{"compound": "RbLiIrF6", "space_group": "P312", "method": "TASK", "net spin moment [μB per atom]": 0.11}
{"compound": "Mn2NiFeO6", "space_group": "R3, No. 146", "method": "SCAN", "remark": "not the ground state; doubtful: it includes the strain energy of another functional's geometry", "ΔE_f [eV per atom]": -1.86}
{"compound": "Cu2AgSc2", "space_group": "I4/mmm, No. 139", "method": "DFT (r2SCAN)", "computed band gap [eV]": 0.00}
{"compound": "GdScP2", "space_group": "R-3m", "method": "hybrid DFT (HSE06)", "remark": "doubtful: it includes the strain energy of another functional's geometry", "ΔE_f [eV per atom]": -1.68}
{"compound": "AlMn5Si4", "space_group": "P4/mmm, No. 123", "method": "DFT (r2SCAN)", "net spin moment [μB per atom]": 0.67}
{"compound": "ZrTaCN", "space_group": "R-3m, No. 166", "system": "on the lattice of TaNbCN", "method": "DFT (r2SCAN)", "⟨d_NN⟩ [Å]": 2.205, "avg. NN distance at the Zr site (6 neighbors) [Å]": 2.261}
{"compound": "TiCa2O3F2", "space_group": "P4/nmm, No. 129", "method": "DFT-PBEsol", "computed minimum direct energy gap [eV]": 3.080}
{"compound": "Ni8N", "space_group": "Fm-3m, No. 225", "system": "+0.5% uniaxial strain along [001]", "method": "LAK", "net spin moment [μB per atom]": 0.56}
{"compound": "Zn3HgMgS5", "space_group": "Imm2, No. 44", "method": "DFT (r2SCAN)", "hole conductivity effective mass (directional harmonic mean) [m_0]": 0.516}
{"compound": "Al8Cu2W", "space_group": "C2/m, No. 12", "method": "DFT-PBEsol", "DOS near E_F (about ±0.4 eV) [states/eV per atom]": 0.326}
{"compound": "TeAsI", "space_group": "P21/m, No. 11", "method": "rev-vdW-DF2", "computed band gap [eV]": 0.88}
{"compound": "LaF2I", "space_group": "R-3m, No. 166", "method": "r2SCAN+D3(BJ)", "unit-cell parameter a [Å]": 4.208, "c lattice constant [Å]": 34.54, "D_calc [g cm⁻³]": 5.715, "⟨d_NN⟩ [Å]": 2.650, "shortest La nearest-neighbour distance [Å]": 2.415, "maximum distance from La to its first-shell neighbors [Å]": 2.667}
{"compound": "PS2", "space_group": "C2, No. 5", "method": "r2SCAN0", "computed band gap [eV]": 3.77}
{"compound": "Cd2Pb2STe3", "space_group": "C2/m, No. 12", "method": "MACE-MPA-0 (machine-learned potential)", "ΔE_f [eV per atom]": -0.36}
{"compound": "AlScSi2", "space_group": "P-3m1, No. 164", "method": "DFT (r2SCAN)", "ΔE_f [eV per atom]": -0.37}
{"compound": "HgAg2SiSeTe3", "space_group": "Cm, No. 8", "method": "DFT (r2SCAN)", "transverse elastic wave velocity in the polycrystal [km s⁻¹]": 1.351, "elastic-constant Debye temperature T_D [K]": 145.5}
{"compound": "Pt3Co7Fe2", "space_group": "Cm, No. 8", "system": "-3% biaxial strain in the (001) plane, other dimensions held", "method": "hybrid DFT (HSE06)", "computed band gap [eV]": 0.00}
{"compound": "CdI2-type HfS2", "method": "rev-vdW-DF2", "CBM effective mass [m_0]": 0.56}
{"compound": "LiAuS", "space_group": "Cmcm, No. 63", "method": "PET-OMAD-S (machine-learned potential)", "isotropic shear modulus μ (Hill approximation) [GPa]": 7.67, "Hill Young's modulus E_H [GPa]": 21.09, "polycrystalline Poisson's ratio ν (Hill average)": 0.374, "speed of sound (longitudinal, polycrystalline) [km s⁻¹]": 2.352, "transverse elastic wave velocity in the polycrystal [km s⁻¹]": 1.054, "elastic-constant Debye temperature T_D [K]": 132.9}
{"compound": "Ga2CaSb", "space_group": "P4/mmm, No. 123", "method": "SevenNet-l3i5 (machine-learned potential)", "C44 [GPa]": 15.58, "polycrystalline Poisson's ratio ν (Hill average)": 0.370, "speed of sound (longitudinal, polycrystalline) [km s⁻¹]": 3.373, "transverse elastic wave velocity in the polycrystal [km s⁻¹]": 1.532, "elastic-constant Debye temperature T_D [K]": 178.5}
{"compound": "GeN", "space_group": "Pnnm", "method": "DFT-PBEsol", "elastic-constant Debye temperature T_D [K]": 456.2}
{"compound": "InAl6BN8", "space_group": "P3m1", "method": "SCAN", "hole conductivity effective mass (directional harmonic mean) [m_0]": 0.795}
{"compound": "Ir2Sb5O12", "space_group": "C2/m", "method": "DFT-PBEsol", "ΔE_f [eV per atom]": -1.15}
{"compound": "SnCoAu2", "space_group": "P4/mmm, No. 123", "method": "DFT-PBEsol", "remark": "without LO-TO splitting", "top zone-centre optical mode [cm-1]": 175}
{"compound": "C12H30I4N2", "space_group": "C2/m", "system": "at 3 GPa", "method": "HLE17", "computed band gap [eV]": 1.99}
{"compound": "half-Heusler NiErSb", "experiment": "volume 20.55 Å³/atom (diffraction)", "method": "PET-OMat-S (machine-learned potential)", "atomic volume [Å³ per atom]": 20.9}
{"compound": "PdMoTiHf", "space_group": "P4mm, No. 99", "method": "r2SCAN+rVV10", "DOS near E_F (about ±0.2 eV) [states/eV per atom]": 0.624, "mean Fermi velocity ⟨v_F⟩ [10⁵ m/s]": 3.984}
{"compound": "C6NH6Br3", "space_group": "P21/m, No. 11", "system": "-1% biaxial strain in the (001) plane", "method": "SCAN", "computed band gap [eV]": 3.76}
{"compound": "Sc5RhAu4", "space_group": "P4/mmm", "method": "DFT (r2SCAN)", "DOS near E_F (about ±0.2 eV) [states/eV per atom]": 0.634}
{"compound": "MnLiO4", "space_group": "Cmcm, No. 63", "experiment": "volume 12.27 Å³/atom (diffraction)", "method": "DFT-PBEsol", "atomic volume [Å³ per atom]": 11.9}
{"compound": "TiMo2Se6", "space_group": "P-31m, No. 162", "method": "DFT (LDA)", "DOS near E_F (about ±0.2 eV) [states/eV per atom]": 0.488}
{"compound": "Na4Mn3ZnF12", "space_group": "Im-3m", "method": "DFT (r2SCAN)", "computed E_CBM − E_VBM over the mesh k-points only (may exceed the true E_g, taken as 0 if below 0.1 eV) [eV]": 1.46}